Within PBEsol, ZnGaPS (R3m) (-1% biaxial strain in the (0001) plane) is found to have a lowest zone-centre optic mode frequency (negative when imaginary) of 68.72 1/cm, an orientationally averaged electronic relative permittivity εr,∞ of 8.123 and a long-wavelength refractive index n∞ averaged over polarisation directions of 2.850. Within r2SCAN, GeSi2O6 (No. 5) (-1% isotropic strain within the (001) plane) is found to have a longest center-to-vertex distance in the Si coordination polyhedron of 1.624 Å and an out-of-plane strain normal to (001) of 0.363 %. Within PBEsol, GeSi2N4 (No. 6) (+0.75% isotropic strain within the (100) plane) is found to have a hole effective mass mh* harmonically averaged over directions of 1.150 m₀. Ga3P2As (Imm2) (-1.2% uniaxial strain along [001]) was studied in PBE, where its average volume per atom equals 21.6 Å3/atom. Within PBEsol, SrFe2TiO6 (P4/mmm) (remark: doubtful) is found to have an electronic DOS in a window of about ±0.2 eV centered on the Fermi energy of 0.614 states/eV per atom, a near-EF spin polarization of -61.93 % and a largest local spin magnetic moment μ_spin of 1.953 Bohr magnetons. Within GFN1-xTB (tight binding), ordered Si0.5Sn0.5 (No. 51) is found to have an average volume per atom of 26.9 Å3/atom. fluorite-type Sn2Pt was studied in AM05, where its electronic DOS in a window of about ±0.2 eV centered on the Fermi energy equals 0.332 states/eV per atom, its avg. Fermi velocity vF equals 9.074 10⁵ m/s, its G_Hill equals 28.07 GPa, its aggregate Young's modulus Y (VRH) equals 77.41 GPa, its single-crystal elastic constant C11 equals 151.8 GPa and its single-crystal elastic constant C12 equals 84.09 GPa. Within r2SCAN, YLaN2 (No. 123) is found to have an average volume per atom of 16.7 Å3/atom. GeScSbSe2Te2 (No. 119) (ε_[001] = -1.2%, uniaxial) was studied in r2SCAN, where its mean transverse strain ε_trans equals 0.102 %. Within PBEsol, PbTiO3 (Amm2) (remark: without LO-TO splitting) is found to have a highest Γ-point phonon frequency of 577 1/cm. When PbTiO3 (tetragonal perovskite, P4mm) is measured, the highest zone-centre phonon is 626.8 cm⁻¹ (ceramic, 300 K, unpolarised Raman). Within SevenNet-0 (machine-learned potential), ScMnNi2P2 (Pmn21) is found to have a lowest zone-centre optic mode frequency (negative when imaginary) of 105.2 1/cm. Pb2W (No. 180) (+1% isotropic strain within the (0001) plane) was studied in PET-MAD-S 1.6 (machine-learned potential), where its average volume per atom equals 22.4 Å3/atom. ScGa4InN6 (No. 8) (at the lattice parameters of InGa4AlN6) was studied in revPBE, where its hole effective mass mh* harmonically averaged over directions equals 0.561 m₀. Within LDA, YIn5N6 (No. 157) (remark: doubtful: it includes the strain energy of another functional's geometry) is found to have an E_form of -0.46 eV/atom. perovskite MgGeO3 (+0.5% isotropic strain within the (001) plane) was studied in LDA, where its calculated lowest direct band-gap energy E_dir equals 3.025 eV. In the lab, unstrained MgGeO3 (Pbca) shows an optical gap of 5.68 eV (polycrystal, 295 K, diffuse reflectance). Bi4Cu2CaSr (No. 99) was studied in rSCAN (remark: doubtful: it includes the strain energy of another functional's geometry), where its E_form equals -0.41 eV/atom. PbGe2SiTe5 (No. 8) was studied in LDA (remark: doubtful: it includes the strain energy of another functional's geometry), where its E_form equals 0.06 eV/atom. Cu2Mg (No. 139) was studied in r²SCAN+D3(BJ), where its electronic DOS in a window of about ±0.2 eV centered on the Fermi energy equals 0.319 states/eV per atom and its avg. Fermi velocity vF equals 10.41 10⁵ m/s. GaInSc2O6 (No. 164) (+1% isotropic strain within the (0001) plane) was studied in PBEsol, where its total (electronic + ionic) dielectric constant equals 29.6. WReS4 (P-6m2) was studied in PBE, where its net magnetization equals 0.10 μB per atom. Within PET-OMat-S (machine-learned potential), BaPbCrNbO6 (F-43m) (remark: without LO-TO splitting) is found to have a highest Γ-point phonon frequency of 762 1/cm. AuNiZn2 (Fm-3m) was studied in PW91, where its average volume per atom equals 14.2 Å3/atom. Within PBEsol, BiMn2SrO6 (No. 107) (spin polarization neglected) is found to have an electronic DOS in a window of about ±0.2 eV centered on the Fermi energy of 1.166 states/eV per atom and an E − EFM (FM-initialized reference) of 1015 meV per Mn atom. Mn3CdTe4 (No. 164) (at 3 gigapascals) was studied in PBE, where its net magnetization equals 0.60 μB per atom. B3N2P (No. 8) (ε_[010] = -1.2%, uniaxial) was studied in PBEsol, where its calculated lowest direct band-gap energy E_dir equals 1.335 eV. Within LDA, SnTiS4 (No. 156) is found to have a calculated band gap of 0.28 eV. Rb2BaZnF6 (P4/mmm) was studied in PBE (remark: doubtful), where its hole effective mass mh* harmonically averaged over directions equals 1.005 m₀. M'-type TaLuO4 (ε_[010] = -1%, uniaxial) was studied in PBE, where its me* equals 1.94 m₀. Within PBE+D3(BJ), NaCdP (P63mc) is found to have a bulk modulus K of 32 GPa. Within PET-OMat-S+D3(BJ) (machine-learned potential), Na5PH2 (No. 123) is found to have a single-crystal elastic constant C11 of 42.30 GPa, a single-crystal elastic constant C12 of 5.92 GPa, a single-crystal elastic constant C13 of 2.63 GPa, a single-crystal elastic constant C33 of 10.38 GPa and a single-crystal elastic constant C44 of -8.83 GPa. Within PBE+D3(BJ), TiSnTe4 (P3m1) is found to have an E_form of -0.35 eV/atom. Ga3PAsSb (No. 44) was studied in r2SCAN (remark: doubtful: it includes the strain energy of another functional's geometry), where its E_form equals -0.35 eV/atom.